Calculated properties

According to r2SCAN+rVV10, Pb₃SnSe₃Te [R3m] (-3% (0001) biaxial strain, out-of-plane dimension fixed) has a calculated bandgap of 0.00 eV. According to DD-RSH-CAM, LaSc₂F₃At₆ [Cm] has a calculated bandgap of 2.73 eV. According to r2SCANh, Cs2KRbCa4Sb4 [I4mm] (-0.5% uniaxial strain along [100]) has a calculated bandgap of 2.38 eV. According to HISS, V₃B₂ [P4/mbm] has a calculated bandgap of 0.00 eV. In experiments on it, the band gap is 0 eV (metallic, no gap). At the WC level, VZnAl₂ [I4̄m2] shows a calculated bandgap of 0.00 eV. At the r2SCAN+SOC level, La₂YTi [Pmmm] shows a calculated bandgap of 0.00 eV. At the DFT-HSE06 level, YZn₂Al₂ [Fmmm] shows a calculated bandgap of 0.00 eV. According to vdW-DF-cx, NiAs-type SnCu [P63/mmc] has a calculated bandgap of 0.00 eV. According to rev-vdW-DF2, Li3Ti3Ir3SnSi2 [Imm2] (+1.5% biaxial strain in the (100) plane) has a calculated bandgap of 0.94 eV. According to r2SCAN+rVV10, As4O7 [P-1] has a calculated bandgap of 2.99 eV. According to DFT-HSE06, GaAl₄P₃As₂ [R3m] has a calculated bandgap of 1.73 eV. According to optB88-vdW, Cs₂RbK₃At₆ [Cm] has a calculated bandgap of 2.99 eV. At the DFT (LDA) level, In3GaAs4 [Amm2] shows a calculated bandgap of 0.00 eV. When In3GaAs4 (alloy, F-43m) is measured, the band gap is 0.57 eV (13 K, photoluminescence). At the DFT-HSE06 level, BaSr₂CaSe₄ [Cmmm] ((010)-plane biaxial strain: +1.5%) shows a calculated bandgap of 2.95 eV. According to revPBE0, Ba₃Au₂Zn₂As₄ [P3̄m1] has a calculated bandgap of 0.54 eV. At the PBEsol0 level, AlSbSiS [P3m1] shows a calculated bandgap of 1.95 eV.